Simulation summary

[PET-MAD-S 1.6 (machine-learned potential)] orthorhombic zinc germanium nitride (Pna21): cell volume per atom = 11.3 Å³/atom; vs lab value: volume = 11.40 Å³/atom (diffraction)
[r²SCAN+D3(BJ)] CdI2-type tin diselenide, +1.12% [11-20]/[0001] shear strain: lowest Γ-point phonon frequency excluding acoustic modes (imaginary reported as negative) = 122.2 cm^-1
[HSE06] Ru4GeSi3 (R3), under 2 GPa pressure: calculated electronic band gap = 0.70 eV
[r²SCAN] LaPbSbO6 (P312): lowest Γ-point phonon frequency excluding acoustic modes (imaginary reported as negative) = 91.76 cm^-1, average high-frequency dielectric constant = 4.092, zero-frequency electronic refractive index (directional average) = 2.023, birefringence (ne − no) = -0.147
[LDA] Zn2GaFe3 (P6/mmm), lattice parameters set to Fe3GaSn2 values: calculated electronic band gap = 0.00 eV
[PBEsol+D3(BJ)] Sr3SSe2 (Immm) (remark: without LO-TO splitting): highest-frequency Γ mode without LO–TO splitting = 216 cm^-1
[HSE06] Ga3ZnY2 (P3m1): electronic DOS in a window of about ±0.2 eV centered on the Fermi energy = 0.392 states/eV per atom
[MS2] Nb2B3 (Imm2), lattice parameters set to W2B3 values: calculated electronic band gap = 0.00 eV
[HSE06] ThSi2-type yttrium disilicide (I41/amd), (110) biaxial strain, ε = +1.5%: calculated electronic band gap = 0.00 eV; vs lab value: unstrained YSi2 (phase not stated): band gap = 0 eV (metallic, no gap)
[PBEsol] Cu2LaP2 (I4/mmm): intrinsic resistivity at 300 K = 30.4 uOhm cm
[HISS] GaPt2Ca2 (C2/m): electronic DOS in a window of about ±0.4 eV centered on the Fermi energy = 0.327 states/eV per atom
[HSE06] PtRh2Cd (Cmmm): lowest Γ-point phonon frequency excluding acoustic modes (imaginary reported as negative) = 71.26 cm^-1
[PBEsol] Ti3CoIr2Al6 (Cmmm) (remark: without LO-TO splitting): highest-frequency Γ mode without LO–TO splitting = 378 cm^-1
[PET-OMat-S (machine-learned potential)] Cu3Mg3S4Te2 (P3m1), under 4 GPa pressure: cell volume per atom = 21.4 Å³/atom
[r²SCAN] SiC (silicon carbide) (P42/mnm), -3% strain along the [100] axis, no transverse cell relaxation: calculated electronic band gap = 2.42 eV; vs lab value: unstrained SiC (hexagonal, P63mc): band gap = 3.26 eV
[rev-vdW-DF2] CuPd2V (P4/mmm) (remark: without LO-TO splitting): highest-frequency Γ mode without LO–TO splitting = 259 cm^-1
[PBEsol] InPdIrHf (F-43m): elastic stiffness coefficient c44 = 86.00 GPa, ħω_p (directional average) = 4.743 eV, direction-averaged resistivity scaling figure of merit (ρ0λ) = 11.74 10⁻¹⁶ Ω m², Poisson's ratio νH in the Hill approximation = 0.415
[r²SCAN] CdCN2 (R-3m), +4.5% shear strain between [0001] and [11-20] (remark: without LO-TO splitting): highest-frequency Γ mode without LO–TO splitting = 2074 cm^-1
[r²SCAN] NbK3O4 (I4/mmm): G_Hill = 38.17 GPa, VRH-averaged elastic modulus E = 97.28 GPa, elastic stiffness coefficient c11 = 165.0 GPa, elastic stiffness coefficient c12 = 56.06 GPa, elastic stiffness coefficient c13 = 42.18 GPa
[TM] HgPdHf4 (P4/mmm): formation energy from the elements = -0.34 eV per atom
[GW (G0W0@HSE06)] Rb4HCl2Br (P2/m), +1% uniaxial strain along [100], other dimensions held: calculated electronic band gap = 6.28 eV
[r²SCAN+D3(BJ)] SrBaS2O8 (R-3), lattice parameters set to BaSrSe2O8 values (remark: without LO-TO splitting): highest-frequency Γ mode without LO–TO splitting = 1158 cm^-1
[PBEsol] AuAgRb2Te2 (P-6m2), lattice parameters set to K2AgAuTe2 values (remark: without LO-TO splitting): highest-frequency Γ mode without LO–TO splitting = 157 cm^-1
[PET-MAD-S 1.6 (machine-learned potential)] Ba3MgAg2 (P4/mmm): cell volume per atom = 35.7 Å³/atom